According to PBEsol, orthorhombic MgSiAs2O8 (space group Amm2, orthorhombic) (-2% uniaxial strain along [010]) has an electron band mass of 0.40 m_0.

At the PBE level, tetragonal SrTiO3 (space group I4/mcm) shows an electron band mass of 0.62 m_0. Measurements on it find an electron mass of 1.5 m_e (single crystal, quantum oscillations).